First-principles data

Hf2Zn3Al3 (Pmmm) by DFT-r2SCAN => longest Al bond length in the first coordination shell 2.850 Å
IrTl2AsO8 (Cmmm) by DFT (LDA) => DOS within ~0.4 eV of E_F 0.346 states/eV per atom
CuAlSnSe4 (I-4) by DFT-HSE06 => volume 25 Å³/atom
PtS (P42/m) by AM05 => computed energy band gap 0.2 eV; vs measured: PtS (tetragonal, B17, P42/mmc): optical gap 0.8 eV (polycrystal)
ZnGaAlSe4 (I-4) by MS2 => computed energy band gap 2.5 eV
PdPtSn2S6 (Cm) by r2SCAN+rVV10 => electron effective mass 0.46 m_e
TlCaSbCl6 (P312) by DFT (LDA) (remark: doubtful: it relaxed to a cell whose proportions differ from the given one's by over 8%) => electron effective mass 1.17 m_e
Rb3Cl2Br (P-3m1), using the K3Cl2Br cell parameters by TPSS (remark: doubtful) => harmonic mean of the directional hole effective masses 2.124 m_e
MoRu6Co (Cmm2), +1.6% uniaxial strain parallel to [010] by MS-B86bl => DOS within ~0.2 eV of E_F 0.978 states/eV per atom
Mn2S3 (R-3c) by DFT-PBEsol => volume 14 Å³/atom
K2Li2HfS4 (C2/m) by MGGAC (remark: doubtful) => electron effective mass 0.60 m_e
MoRu5 (Cmmm), at 1.5 GPa by DFT-r2SCAN => reflectance (589 nm) 70.97 %, 589 nm refractive index 3.686, optical constant k at λ = 589 nm 5.369, 193 nm refractive index 0.751, optical constant k at λ = 193 nm 2.632
Ti3RuZn2 (P4/mmm), +1% uniaxial strain along [001] by MACE-MPA-0 (machine-learned potential) => strain energy 0.500 meV atom⁻¹, stress along the uniaxial loading direction (positive for tension) 1.043 GPa
SbInO3 (Pnma) by PBEsol+D3 => volume 13 Å³/atom
LuNi5 (P6/mmm) by DFT-r2SCAN => computed energy band gap 0.0 eV
ZrW2AlC4 (C2/m) by SevenNet-0 (machine-learned potential) (remark: without LO-TO splitting) => highest phonon wavenumber at q = 0 (without LO–TO splitting) 670 cm⁻¹
GeO2 (P21/c), using the TiO2 cell parameters by evGW@r2SCAN => computed minimum direct band gap 3.953 eV; vs measured: unstrained GeO2 (rutile, P42/mnm): band gap 4.68 eV
CoGe2 (I4/mcm) by PET-OMat-S (machine-learned potential) => formation energy from the elements -0.1 eV per atom
C2H4FNS (P-1), at 2 GPa by DFT (LDA) (remark: doubtful: this method may have relaxed the cell to another structure than the given one) => computed minimum direct band gap 2.543 eV
YCuC (P42/mmc) by PET-OMat-S (machine-learned potential) => Voigt–Reuss–Hill shear modulus 56.85 GPa, Young's modulus E in the Hill approximation 147.0 GPa, C11 278.4 GPa, C12 48.36 GPa, C13 51.73 GPa, C33 211.3 GPa
1T-TaS2 by r2SCAN+rVV10 => volume 19 Å³/atom; vs measured: TaS2 (Fmm2): volume 35.06 Å³/atom (diffraction)
CrB-type YGe (Cmcm) by DFT-PBEsol => crystal density 6.091 g/cm3, average nearest-neighbor distance 2.797 Å, a 4.238 Å, lattice parameter b 10.62 Å, c lattice constant 3.915 Å, Ge-site bond length averaged over the 9 nearest neighbours 2.930 Å; vs measured: a = 4.262, b = 10.694, c = 3.941 Å (powder, diffraction, on the paper's own axes)
Pt3ZrTeSe7 (P3m1), +1.5% uniaxial strain parallel to [11-20] by HSE06+D3(BJ) => DOS within ~0.4 eV of E_F 0.149 states/eV per atom
GeSiC3 (Imm2) by PET-OMat-S (machine-learned potential) => lowest ω_opt(Γ) (< 0 if imaginary) 107.3 cm⁻¹
Au6ZnGa (Cmmm), [010], [100] shear strain component = +1.5% by BLYP => DOS within ~0.2 eV of E_F 0.288 states/eV per atom
Ni3Cu2Zn3 (Immm) by SOGGA (remark: doubtful: it includes the strain energy of another functional's geometry) => formation energy from the elements -0.2 eV per atom
Ge2SiN4 (I-42d), +2% uniaxial strain parallel to [001] by DFT-r2SCAN => volume 11 Å³/atom
Ni3Sn-type Ni3In, -0.8% uniaxial strain parallel to [0001] by PET-OMat-S (machine-learned potential) => volume 13 Å³/atom
Sb2MoO6 (Aea2) by DFT-r2SCAN (remark: doubtful: it includes the strain energy of another functional's geometry) => formation energy from the elements -1.8 eV per atom
ZrPdHg2 (P4/mmm) by TPSS (remark: doubtful) => average Fermi velocity 3.916 10⁵ m/s
YLuN2 (P-3m1) by DFT-HSE06 => computed energy band gap 1.0 eV
Ca7Bi3O2 (I4/mmm) by MACE-MPA-0 (machine-learned potential) => lowest ω_opt(Γ) (< 0 if imaginary) 43.26 cm⁻¹